r2SCAN+U gives NiCo3O4 (Pmn21) a net spin moment of 0.12 μ_B/atom. G0W0 with the Bethe-Salpeter equation (from r2SCAN) predicts that CsHBr2 (I4/mcm) has a theoretical optical band gap (G0W0-BSE) of 6.32 eV, a lowest direct exciton energy (G0W0+BSE) of 6.32 eV and a theoretical binding energy of the exciton associated with the optical gap of 1.04 eV. r2SCAN+U gives K4O7V2 (C2/m) a ρ of 2.51 g/cm3 and an energy above the lowest-energy combination of other phases of 86 meV per atom. HSEsol gives Li3NbSeS3 (I-43m) a ΔHf of -1.27 eV atom⁻¹. r²SCAN predicts that NNa3 (Pm-3m) has a ΔHf of 0.20 eV atom⁻¹. HSEsol gives CsCaBi (Pnma) a ΔHf of -0.80 eV atom⁻¹. rev-vdW-DF2 predicts that CsNa3O2 (R-3m) has a theoretical minimum direct band gap of 1.36 eV. r²SCAN gives O12ReSc6 (R-3) a largest atomic magnetic moment of 0.44 μ_B, a magnetization of 0.00 T and an energy of the lowest non-ferromagnetic order relative to the ferromagnetic state of 0.0 meV per magnetic atom. r2SCAN+rVV10 gives FOV (P4_12_12) a ΔHf of -2.98 eV atom⁻¹. GGA-PBE predicts that orthorhombic CCo2 has a cell volume per atom of 9.4 Å³/atom. In experiments on it, the volume is 9.38 Å³/atom (diffraction). HSE gives ordered Cs0.5K0.5TlCl2 (I4/mmm) a theoretical minimum direct band gap of 3.20 eV. r²SCAN predicts that Fe2MgO6Pd (R3) has a r²SCAN-calculated μ_0M_s of 0.00 T. DD-RSH-CAM with spin-orbit coupling gives BiBr6NaRb2 (Fm-3m) an offset of the lowest direct gap above the band gap calculated with DD-RSH-CAM of 0.32 eV. GGA-PBE gives LiO4Tc (P6_3mc) a net spin moment of 0.00 μ_B/atom. DD-r2SCANH with spin-orbit coupling predicts that H4I7N (R3m) has an excess of the smallest direct bandgap over the fundamental bandgap at the DD-r2SCANH level of 0.00 eV. GGA-PBE predicts that ClN2YZr (P3m1) has a net spin moment of 0.00 μ_B/atom.